1. ZrTaO₄ (#12): a calculation of effective masses (r2SCAN on HSE06's structure, without spin-orbit coupling) electron effective mass for density of states calculations 2.89 m0, DOS effective mass md* for holes 4.85 m0, avg. mh* 1.38 m0, minimum energy separation to the next conduction band for states near the CBM 0.00 eV, lightest principal electron mass 0.93 m0, electron effective mass in the heaviest direction 1.50 m0
2. Mg₃ZnGa₃ (#12), (201̄) surface: DFT-r2SCAN work function φ 3.8 eV
3. monoclinic ZrO₂ (#14): r2SCANh volume per atom 12 Å³/atom; vs observed: volume 11.70 Å³/atom (diffraction)
4. HfZrCu₂Ga₂ (#26): DFT-r2SCAN shear modulus 72 GPa, Young's modulus E 185 GPa